Simulation summary

Calculations on BaPd₂As₂ [P2/m] with PBEsol yield a density of states N(E) averaged over approximately EF ± 0.4 eV of 0.444 states/eV per atom.

Calculations on rock-salt SrO [Fm-3m] with PBE yield a volume per atom of 17.6 Å³/atom. In the lab, it shows a volume of 17.01 Å³/atom (diffraction).

Calculations on the (010) surface of BaLaBi [Imm2] (7.8 Å film) with PBE yield a density of states N(E) averaged over approximately EF ± 0.2 eV of 1.264 states/eV per atom.

With revPBE, we obtain for Mn₃Ge [Pm3̄m] a net spin moment of 1.28 μB/atom. Experimentally, Mn3Ge (D0_22, I4/mmm) has a saturation moment per atom of 0.23 μB (298 K, composition Mn3.4Ge).

Calculations on ZnSnAsP [Cc] with r2SCAN yield an a of 8.141 Å, a b-axis length of 8.143 Å, a lattice constant c of 7.058 Å, a theoretical density of 5.038 g cm⁻³, a mean nearest-neighbour distance of 2.436 Å and a lattice parameter β (conventional cell) of 125.2 degrees.

With PBE, we obtain for a neutral vacant oxygen site (6-fold site) in Ba₂PbTiO₆ [P4mm] (40-site supercell, all Δμ = 0 relative to the elemental phases) a ΔEf of 1.79 eV.

Calculations on a neutral Hf vacancy in HfZrC2 [R-3m] (under +1% of biaxial strain in the (0001) plane ({111} on the underlying cubic axes), 32-atom cell, from the pure elements) with MACE-MPA-0 (machine-learned potential) yield a ΔEf of 8.13 eV.

Calculations on a SnSSe(110) slab [Imma] (film 10.6 angstroms in thickness) with PBEsol yield a calculated smallest direct gap of 0.517 eV.

With PBEsol+D3(BJ), we obtain for an AuAlGa(110) slab [F4̄3m] (film 10.6 angstroms in thickness) an electron work function of 4.59 eV.

With PBEsol, we obtain for a CoAgSn₂(100) slab [Pmn2₁] (film 7.8 angstroms in thickness) a calculated VBM–CBM gap of 0.00 eV.

With r2SCAN, we obtain for G-phase Ta₆Ni₁₆Si₇ (remark: doubtful: it includes the strain energy of another functional's geometry) a formation energy from the elements of -0.62 eV atom⁻¹.

With r2SCAN, we obtain for ordered Nb₀.₅Ta₀.₅VO₄ [Pm] a density of states N(E) averaged over approximately EF ± 0.4 eV of 0.308 states/eV per atom, a spin polarization near the Fermi level of 85.63 % and a maximum local spin moment of 1.847 μB.

With PBEsol, we obtain for a (001)-oriented surface of osbornite (TiN) (film 10.6 angstroms in thickness) (remark: doubtful: it includes the strain energy of another functional's geometry) a surface energy of 1.54 J/m2.

Calculations on a neutral vacant niobium site (6-fold site) in ordered Ta₀.₅Nb₀.₅N [P31m] (36-site supercell, all Δμ = 0 relative to the elemental phases) with PBE yield a ΔEf of 3.84 eV.

With LDA (VWN), we obtain for In substituting for Ni in NiBr2 [R-3m] (25% In) a total spin magnetic moment of the cell of 5.015 μB and a maximum local spin moment of 1.226 μB.

Calculations on a substitutional tin atom in gray antimony (Sb) (1-in-32 replacement) with PBEsol yield a substitutional energy of -0.15 eV.

Calculations on the (110) surface of MoNiSi [F-43m] (7.9 Å film) with r2SCAN yield a density of states N(E) averaged over approximately EF ± 0.2 eV of 0.815 states/eV per atom, a spin polarization near the Fermi level of 61.43 % and a maximum local spin moment of 1.101 μB.

Calculations on ScCuS2 [P3m1] with PBEsol yield a volume per atom of 17.6 Å³/atom. In the lab, it shows a volume of 18.40 Å³/atom (diffraction).

Calculations on a neutral barium-on-lanthanum antisite in BaLaAl₂Si₂ [P6/mmm] (supercell of 36 atoms) with PBEsol yield a density of states N(E) averaged over approximately EF ± 0.4 eV of 0.546 states/eV per atom.

Calculations on an ultrathin sheet of LaBiO₂I₂ [P4mm] (thickness of 2 layers) with HSE06@PBE yield a calculated VBM–CBM gap of 2.00 eV.

With PBEsol, we obtain for the (110) surface of AlN [Fm-3m] (8.6 Å film) a conduction band minimum below the vacuum level of 3.55 eV. As measured, AlN (phase not stated) has an electron affinity of 1.9 eV (clean surface, approximate).

With HSE06@PBE, we obtain for an ultrathin sheet of BiBr₃ [C2/m] (1L) a conduction band minimum below the vacuum level of 3.94 eV.

With PET-OMAD-S (machine-learned potential), we obtain for an ordered In₀.₅Ga₀.₂₅Al₀.₂₅N(010) slab [Cm] (film 5.0 angstroms in thickness) a surface energy of 1.67 J/m2.

With PBEsol, we obtain for a neutral aluminum-on-tantalum antisite in TaAl [P4/mmm] (Ta-rich environment, 32 atoms per supercell) a ΔEf of 0.58 eV.

With HSE06@PBE, we obtain for the (11-20) surface of hexagonal diamond Si [P63/mmc] (3.8 Å film, hydrogen-capped) a calculated smallest direct gap of 3.943 eV. Experiment gives bulk Si (phase not stated) a smallest direct gap of 3.4 eV (4.2 K, at the Γ point).

Calculations on a neutral vacant sulfur site in CuGaSSe [I2₁2₁2₁] (32-site supercell, all Δμ = 0 relative to the elemental phases) with PBE yield a ΔEf of 2.43 eV.

Calculations on an aluminum substitutional on silicon (next to 4 C) in Si₂CGe [R3m] (1-in-16 replacement) with PBE yield an a of 3.452 Å, a lattice constant c of 35.88 Å, a mean dopant–neighbour distance over the 4 closest atoms of 2.121 Å and a volume change per atom of 0.633 %.

Calculations on a neutral In vacancy in InGaO3 [R3c] (40-atom cell, from the pure elements) with SevenNet-0 (machine-learned potential) yield a ΔEf of 7.99 eV.

With revPBE+D3(BJ), we obtain for a neutral Hg vacancy in ZnHgSeTe [R3m] (28-atom cell, from the pure elements) (remark: doubtful: it includes the strain energy of another functional's geometry) a ΔEf of 1.09 eV.

Calculations on ordered Al₀.₅Ga₀.₅P₀.₅As₀.₅ [Pm] with PBEsol yield a formation energy from the elements of -0.43 eV atom⁻¹.

With LDA, we obtain for a neutral vacant germanium site (site 1 of 2) in SnGeSiN₄ [Pm] (supercell of 28 atoms) (remark: doubtful: the moment doesn't fit the electron count, so bands are partly filled on this k-mesh) a calculated maximum gap around the Fermi energy of 1.085 eV and a calculated E_gap (HOMO-LUMO) of 0.000 eV.

With PW91, we obtain for Zr substituting for Nb in CuNbO3 [R-3c] (1 in 8) (remark: doubtful: it includes the strain energy of another functional's geometry) a substitutional energy of -1.47 eV.